{"formula": "trigonal ordered Zr0.5Ti0.5SSe", "sg": "P-3m1, trigonal", "xc": "PBE+D3(BJ)", "cell parameter a [Å]": 3.561, "c-axis length [Å]": 11.60}
{"formula": "MnTaSe2Te2", "sg": "P-6m2", "xc": "rVV10", "remark": "not the ground state", "cell parameter a [Å]": 3.571, "c-axis length [Å]": 13.23}
{"formula": "NaLaZr2O6", "sg": "Imm2", "xc": "r2SCAN meta-GGA", "cell parameter a [Å]": 5.808, "b-axis length [Å]": 8.095, "c-axis length [Å]": 5.752, "ρ [g cm⁻³]": 5.408, "mean nearest-neighbour distance [Å]": 2.149, "Zr–neighbour distance averaged over the 6 closest atoms [Å]": 2.099}
{"formula": "MgZn5S4Te2", "sg": "P3m1", "xc": "DFT (PBEsol)", "cell parameter a [Å]": 3.970, "c-axis length [Å]": 19.86}
{"formula": "Mn2PtNi5", "sg": "P4/mmm", "case": "Cu substituting for Ni (next to 4 Mn and 8 Ni), 5% Cu", "xc": "r2SCAN meta-GGA", "cell parameter a [Å]": 3.649, "c-axis length [Å]": 7.172, "mean dopant–neighbour distance over the 12 closest atoms [Å]": 2.542, "per-atom volume change ΔV/V0 [%]": 0.319}
{"formula": "elemental silicon (Si)", "xc": "DFT (PBEsol)", "cell parameter a [Å]": 5.435, "expt.": "a = 5.43 Å (diamond, 300 K)"}
{"formula": "hexagonal MoN2Ti", "sg": "P63/mmc, hexagonal", "xc": "DFT (PBEsol)", "cell parameter a [Å]": 2.831, "c-axis length [Å]": 11.07}
{"formula": "trigonal ordered TiSnS3.5Se0.5", "sg": "P3m1, trigonal", "case": "substitutional aluminum impurity at the tin site (site 2 of 2), 1 in 6", "xc": "PBE+D3(BJ)", "cell parameter a [Å]": 3.516, "c-axis length [Å]": 22.86, "mean dopant–neighbour distance over the 6 closest atoms [Å]": 2.420, "per-atom volume change ΔV/V0 [%]": -2.655}
{"formula": "TiO2(B)", "sg": "C2/m", "xc": "DFT (PBE)", "cell parameter a [Å]": 12.27, "b-axis length [Å]": 3.755, "c-axis length [Å]": 6.625, "cell angle beta (conventional cell) [degrees]": 107.0, "expt.": "a = 12.197, b = 3.754, c = 6.535 Å (on the paper's own axes)"}
{"formula": "orthorhombic HfPtSi", "sg": "Pnma, orthorhombic", "xc": "DFT (PBEsol)", "cell parameter a [Å]": 6.518, "b-axis length [Å]": 3.869, "c-axis length [Å]": 7.493, "expt.": "a = 6.544, b = 3.88, c = 7.5 Å (X-ray diffraction, on the paper's own axes)"}
{"formula": "rhombohedral BInNSb", "sg": "R3m, rhombohedral", "case": "substitutional oxygen impurity at the nitrogen site, 1 in 7", "xc": "DFT (PBEsol)", "cell parameter a [Å]": 3.634, "c-axis length [Å]": 18.08, "mean distance between the dopant and the closest atom [Å]": 1.499, "per-atom volume change ΔV/V0 [%]": 0.909}
{"formula": "trigonal MgO6Zn5", "sg": "P31m, trigonal", "xc": "DFT (PBE)", "cell parameter a [Å]": 5.693, "c-axis length [Å]": 5.286}
{"formula": "rock-salt AgCl", "sg": "Fm-3m", "xc": "DFT (PBE)", "cell parameter a [Å]": 5.610, "ρ [g cm⁻³]": 5.391, "mean nearest-neighbour distance [Å]": 2.805, "minimum interatomic distance [Å]": 2.805, "expt.": "a = 5.547 Å (sodium chloride structure), density = 5.55 g/cm³ (halite type, X-ray density)"}
{"formula": "rhombohedral nickel trialuminide (NiAl3)", "sg": "R-3m, rhombohedral", "case": "substitutional cadmium impurity at the aluminum site (3-fold site), 16.7% Cd", "xc": "DFT (PBE)", "cell parameter a [Å]": 2.892, "c-axis length [Å]": 25.47, "mean dopant–neighbour distance over the 3 closest atoms [Å]": 2.762, "per-atom volume change ΔV/V0 [%]": 5.511}
{"formula": "Sn2S3Te", "sg": "Ima2", "case": "Al substituting for Sn (next to 4 S and 2 Te), 1 in 8", "xc": "DFT (PBE)", "cell parameter a [Å]": 7.362, "b-axis length [Å]": 10.94, "c-axis length [Å]": 7.619, "mean dopant–neighbour distance over the 6 closest atoms [Å]": 2.588, "per-atom volume change ΔV/V0 [%]": -4.333}
{"formula": "MgZnO2", "sg": "Pmmn", "xc": "DFT (PBEsol)", "cell parameter a [Å]": 3.008, "b-axis length [Å]": 4.241, "c-axis length [Å]": 5.987, "ρ [g cm⁻³]": 5.292, "mean nearest-neighbour distance [Å]": 2.105, "minimum interatomic distance [Å]": 2.099}
{"formula": "layered LiMoO2", "sg": "R-3m", "xc": "DFT (PBEsol)", "cell parameter a [Å]": 2.755, "c-axis length [Å]": 16.03, "ρ [g cm⁻³]": 6.377, "mean nearest-neighbour distance [Å]": 2.062, "minimum interatomic distance [Å]": 2.046, "expt.": "a = 2.866, c = 15.474 Å (neutron powder diffraction)"}
{"formula": "Hf2ZrTiN4", "sg": "Pmmm", "xc": "DFT (PBEsol)", "cell parameter a [Å]": 3.141, "b-axis length [Å]": 4.456, "c-axis length [Å]": 6.285}
{"formula": "rhombohedral ordered Cd0.5Zn0.5S", "sg": "R3m, rhombohedral", "case": "substitutional gallium impurity at the zinc site (site 2 of 2), 1 in 8", "xc": "r2SCAN meta-GGA", "cell parameter a [Å]": 3.993, "c-axis length [Å]": 39.41, "mean dopant–neighbour distance over the 4 closest atoms [Å]": 2.434, "per-atom volume change ΔV/V0 [%]": 1.347}
{"formula": "Pb4SnTe5", "sg": "R-3m", "xc": "r2SCAN meta-GGA", "cell parameter a [Å]": 4.597, "c-axis length [Å]": 56.38}
{"formula": "rhombohedral ordered Sn0.5Ge0.5S0.5Te0.5", "sg": "R3m, rhombohedral", "case": "substitutional indium impurity at the tin site, 1 in 7", "xc": "DFT (PBE)", "cell parameter a [Å]": 4.138, "c-axis length [Å]": 21.79, "mean dopant–neighbour distance over the 3 closest atoms [Å]": 2.831, "per-atom volume change ΔV/V0 [%]": -0.059}
{"formula": "lautite (CuAsS)", "sg": "Pnma", "case": "Co substituting for Cu, 1 in 8", "xc": "DFT (PBE)", "cell parameter a [Å]": 11.44, "b-axis length [Å]": 3.804, "c-axis length [Å]": 5.442, "mean dopant–neighbour distance over the 4 closest atoms [Å]": 2.247, "per-atom volume change ΔV/V0 [%]": -0.885}
{"formula": "Sb2SSeI2", "sg": "Pmn21", "xc": "PBE+D3(BJ)", "cell parameter a [Å]": 4.082, "b-axis length [Å]": 8.548, "c-axis length [Å]": 10.25}
{"formula": "alpha-dicobalt silicide", "case": "substitutional aluminum impurity at the silicon site, 1 in 8", "xc": "DFT (PBE)", "cell parameter a [Å]": 4.878, "b-axis length [Å]": 3.734, "c-axis length [Å]": 7.054, "mean dopant–neighbour distance over the 10 closest atoms [Å]": 2.453, "per-atom volume change ΔV/V0 [%]": 0.850}
{"formula": "rhombohedral ordered Ga0.5Al0.5As0.5Sb0.5", "sg": "R3m, rhombohedral", "case": "substitutional silicon impurity at the arsenic site, 1 in 7", "xc": "DFT (PBEsol)", "cell parameter a [Å]": 4.152, "c-axis length [Å]": 20.64, "mean dopant–neighbour distance over the 4 closest atoms [Å]": 2.438, "per-atom volume change ΔV/V0 [%]": -0.305}
{"formula": "tetragonal HfO8Si2Sn", "sg": "I-4m2, tetragonal", "case": "substitutional boron impurity at the silicon site (site 1 of 2), 1 in 6", "xc": "DFT (PBEsol)", "cell parameter a [Å]": 6.554, "c-axis length [Å]": 5.933, "mean dopant–neighbour distance over the 4 closest atoms [Å]": 1.493, "per-atom volume change ΔV/V0 [%]": -1.263}
{"formula": "hexagonal ordered Sn0.5Ge0.5", "sg": "P63mc, hexagonal", "xc": "DFT (PBE)", "cell parameter a [Å]": 4.383, "c-axis length [Å]": 7.210}
{"formula": "tetragonal ordered Sc0.8In0.2N", "sg": "I4/mmm, tetragonal", "xc": "DFT (PBEsol)", "cell parameter a [Å]": 3.185, "c-axis length [Å]": 22.66, "ρ [g cm⁻³]": 5.269, "mean nearest-neighbour distance [Å]": 2.222, "minimum interatomic distance [Å]": 2.197}
{"formula": "TiMoSe4", "sg": "P-6m2", "case": "In substituting for Mo, 1 in 4", "xc": "PBE+D3(BJ)", "cell parameter a [Å]": 3.438, "c-axis length [Å]": 12.34, "mean dopant–neighbour distance over the 6 closest atoms [Å]": 2.710, "per-atom volume change ΔV/V0 [%]": 3.751}
{"formula": "InAl5As6", "sg": "P1", "xc": "r2SCAN meta-GGA", "cell parameter a [Å]": 4.052, "b-axis length [Å]": 6.669, "c-axis length [Å]": 10.72}
{"formula": "orthorhombic copper dialuminide (CuAl2)", "sg": "Cmmm, orthorhombic", "xc": "DFT (PBEsol)", "cell parameter a [Å]": 3.884, "b-axis length [Å]": 11.63, "c-axis length [Å]": 3.790}
{"formula": "SiO2", "sg": "I41/amd", "case": "B substituting for Si, 1 in 10", "xc": "DFT (PBEsol)", "cell parameter a [Å]": 3.553, "c-axis length [Å]": 8.252, "mean dopant–neighbour distance over the 6 closest atoms [Å]": 1.813, "per-atom volume change ΔV/V0 [%]": -0.818}